Calculated properties

| Compound | Symmetry | System | Functional | Average volume per atom [Å^3/atom] | measured |
|---|---|---|---|---|---|
| Ge2 Nb1 O8 Sc1 | I-4 | - | rMS-RPBEl | 10.3 | - |
| Ce1 Mg1 Sn1 | I4/mmm | +2% biaxial strain in the (100) plane | DFT (PBEsol) | 26.9 | - |
| Mo | Im-3m | - | r2SCAN meta-GGA | 15.7 | volume 15.57 Å³/atom (diffraction) |
| Ga2 In3 P4 Sb1 | R3m | - | DFT (PBEsol) | 24.9 | - |
| Cu1 P1 Pt1 S2 | Cmc21 | - | r2SCAN meta-GGA | 16.6 | - |
| δ-TiN | - | -2.4% biaxial strain in the (111) plane | r2SCAN-L | 9.2 | unstrained TiN (Fm-3m): volume 9.49 Å³/atom (diffraction) |
| Bi4 Cl4 O1 S3 | P3m1 | - | BEEF-vdW | 29.7 | - |
| Nb1 Ni1 | P21/m | - | AM05 | 13.8 | - |
| O6 S1 Sb2 | C2/c | - | PET-MAD-S 1.6 (machine-learned potential) | 14.2 | - |
| Fe1 Ge2 | I4/mcm | -2.4% uniaxial strain along [001] | PET-OMat-S (machine-learned potential) | 14.4 | - |
| Au1 In2 Ti1 | P4/mmm | -1.2% uniaxial strain along [001] | PET-OMat-S (machine-learned potential) | 19.6 | - |
| Ba2AuO2Cl | R-3m | - | SevenNet-0 (machine-learned potential) | 26.9 | - |